DFT results

Crystal, Symmetry, Case, Functional, Remark, Result, experimental value
ScNb2Si2, P4/mbm, -, BEEF-vdW, -, density of states within about 0.2 eV of the Fermi level 0.473 states/eV per atom, -
orthorhombic Cr3C2 (trichromium dicarbide), #63, "Cr-site Mn (MnCr) (site 1 of 2), on 1 of 18 sublattice sites", BEEF-vdW, doubtful: it includes the strain energy of another functional's geometry, substitution energy 0.11 eV, -
Mg2PtPd, Cmmm, "Au substituting for Pt, 12.5% Au", DFT-r2SCAN, -, density of states within about 0.4 eV of the Fermi level 0.254 states/eV per atom, -
cubic HfU3N4, #221, -, DFT-r2SCAN, -, net moment 0.44 μB/atom, -
Ta5Rh4Pt, P4/mmm, "(101) surface, 11.2 Å film", DFT-HSE06, -, work function 4.06 eV, -
monoclinic TiTa2Nb2, #12, -, PET-OMat-S (machine-learned potential), without LO-TO splitting, top optical phonon 174 cm-1, -
triclinic Mg4Zn4Te3Se5, #1, -, DFT-HSE06, -, energy of mixing from MgZnTe2 and MgZnSe2 in the Pm structure 15.29 meV/atom, -
orthorhombic Zn2MnPN4, #42, "Zn-site Al (AlZn), on 1 of 8 sublattice sites", DFT (LDA), doubtful, net spin moment of the cell 0.005 μB; largest spin moment on one atom 3.779 μB, -
monoclinic Ag5SnSe6, #12, -, PET-OMat-S (machine-learned potential), -, energy of formation -0.13 eV/atom, -
Co2FeSi, Fm-3m, "Pb substituting for Si, 1 in 8", DFT-r2SCAN, -, substitution energy 3.58 eV, -
In5As2Sb3, R-3m, "(11-20) surface, 4.1 Å film", DFT-r2SCAN, -, work function 4.59 eV, -
rhombohedral Na2PdCl6 (disodium hexachloropalladate), #148, -, rVV10, -, elastic constant C33 26.16 GPa; elastic constant C44 10.63 GPa; Poisson's ratio (Hill average) 0.303, -
m-zirconium(IV) oxide, -, -, HISS, -, calculated smallest direct gap 6.167 eV, "smallest direct gap = 5.3 eV (monoclinic, electron energy loss spectroscopy)"
Zn6S2Se3Te, Cm, -, DFT-r2SCAN, -, lattice constant a 13.24 Å; lattice constant b 3.999 Å; lattice constant c 11.27 Å, -
cubic AgBC4N4 (silver tetracyanoborate), #215, "Ag-site Mo (MoAg), on 1 of 4 sublattice sites", r2SCAN+rVV10, -, net spin moment of the cell 1 μB; largest spin moment on one atom 0.236 μB, -
NaFe2Sb2, I4/mmm, "(100) surface, 5.2 Å film", DFT-PBEsol, -, mean distance to the nearest neighbour 2.602 Å; distance between the film's outermost nuclei 3.298 Å; shortest distance between two atoms 2.315 Å, -
tetragonal Ca2Cu3InGa4, #115, "In-site Pb (PbIn), on 1 of 4 sublattice sites", SevenNet-0 (machine-learned potential), -, substitution energy 0.50 eV, -
hexagonal Zr2NiAsP, #194, "(11-20)-oriented surface, 7.6 Å thick layer", DFT-PBEsol, -, density of states within about 0.2 eV of the Fermi level 0.664 states/eV per atom, -
Sc4RuZn, P4/mmm, "(110) surface, 9.1 Å film", DFT-r2SCAN, -, mean distance to the nearest neighbour 2.735 Å; distance between the film's outermost nuclei 6.848 Å; shortest distance between two atoms 2.592 Å, -
Li3SbO4, P2/c, "S substituting for O (6-fold site), 6.25% S", DFT-PBEsol, -, lattice constant a 5.227 Å; lattice constant b 6.238 Å; lattice constant c 5.196 Å; mean distance from the doped site to its 6 nearest neighbours 2.322 Å; change in volume per atom 6.268 %, -
Zn3Se2Te, P63mc, -, DFT-HSE06, -, calculated band gap 1.56 eV, -
orthorhombic CsO (caesium peroxide), #64, "(1 1 0)-oriented surface, 15.9 Å thick layer", PET-OMAD-S (machine-learned potential), -, surface energy 0.22 J/m2, -
cubic Ca6MoO8, #225, "neutral vacant O site (VO) (6-fold site), relative to the pure elements, supercell of 30 atoms", GAM, doubtful: it includes the strain energy of another functional's geometry, defect formation energy 6.39 eV, -
rhombohedral TaRu3, #166, "(0001)-oriented surface, 21.9 Å thick layer", DFT-HSE06, -, work function 4.54 eV, -